DFT results

1. HfWO5 (space group Cm): DFT-PBEsol (remark: without LO-TO splitting) maximum zone-center phonon frequency (no LO-TO splitting) 907 cm-1
2. α-PtO2 (space group P-3m1), +1.2% biaxial strain in the (0001) plane: PET-MAD-S 1.6+D3(BJ) (machine-learned potential) strain energy 4.459 meV per atom, avg. in-plane stress (+ = tension) 5.231 GPa
3. Na2CaZrO4 (space group P-1): DFT-PBEsol formation energy per atom -2.74 eV atom⁻¹
4. SnGe2O6 (space group C222): DFT (LDA) atomic volume 17.9 Å³/atom
5. NiGe (space group Pm-3m): DFT-PBE bulk elastic modulus 134 GPa
6. MgCdGe2O4 (space group P4mm): DFT (LDA) formation energy per atom -1.59 eV atom⁻¹
7. Ti3AlN4 (space group C2/m): DFT-PBE atomic volume 9.3 Å³/atom
8. 15R-ZnS (space group R3m): PBE+D4 computed band gap Eg 2.21 eV [measured: ZnS (β, zincblende, F-43m): band gap = 3.84 eV]
9. Ag2InVF7 (space group Imma): PBE+U atomic volume 15.6 Å³/atom
10. Cs2Pb2Cl3Br3 (space group P-4m2), -1% biaxial strain in the (001) plane: HSE06@PBE computed minimum direct energy gap 2.076 eV [measured: unstrained CsPbBr1.5Cl1.5 (alloy, Pnma): band gap = 2.6 eV (diffuse reflectance)]
11. ZrTiO4 (space group Cmmm): B3LYP computed minimum direct energy gap 4.070 eV [measured: ZrTiO4 (alloy, Pbcn): band gap = 3.65 eV (diffuse reflectance at room temperature)]
12. CoNi3Si8 (space group R-3m), +1% biaxial strain in the (0001) plane: DFT-PBE strain perpendicular to the (0001) plane -0.626 %
13. Sn3SiO8 (space group P2): rigid-ion Morse (force field) min. optical phonon freq. at Γ (imag. as negative) 146.2 cm-1
14. cubic AlP: GW (G0W0 from PBE) computed band gap Eg 2.45 eV [measured: band gap = 2.45 eV (zincblende, 298 K, indirect)]
15. AgCrTe2 (space group R3m), +3% biaxial strain in the (0001) plane: SevenNet-l3i5 (machine-learned potential) atomic volume 27.5 Å³/atom
16. SnZnO2 (space group C2/m): DFT-HSE06 computed minimum direct energy gap 2.037 eV
17. GeZr2O6 (space group C2), +1.5% uniaxial strain along [001]: DFT-PBE (remark: doubtful) directionally averaged hole effective mass (harmonic mean) 3.906 m_e
18. In2GeSiO7 (space group Cm): SevenNet-l3i5 (machine-learned potential) min. optical phonon freq. at Γ (imag. as negative) 96.14 cm-1
19. ZrTiPd2Si4 (space group Pm): LDA (VWN) computed band gap Eg 0.00 eV
20. Cd3Se2Te (space group Cmc21), +2% biaxial strain in the (010) plane, other dimensions held: DFT-PBEsol ⟨dNN⟩ 2.699 Å, min. Cd–1NN distance 2.672 Å, distance from Cd to its farthest first-shell neighbor 2.841 Å
21. TiTa2Si6 (space group C222): DFT (LDA) formation energy per atom -0.61 eV atom⁻¹
22. W2Cu (space group Fm-3m): EAM (force field) (remark: without LO-TO splitting) maximum zone-center phonon frequency (no LO-TO splitting) 248 cm-1
23. Ge2As2Te5 (space group P-3m1), +2% uniaxial strain along [11-20]: DFT (LDA) atomic volume 25.9 Å³/atom
24. Pb2HfZrO6 (space group R3m), +0.5% uniaxial strain along [11-20]: DFT-PBEsol strain energy 0.176 meV per atom, σ (uniaxial, tension positive) 0.926 GPa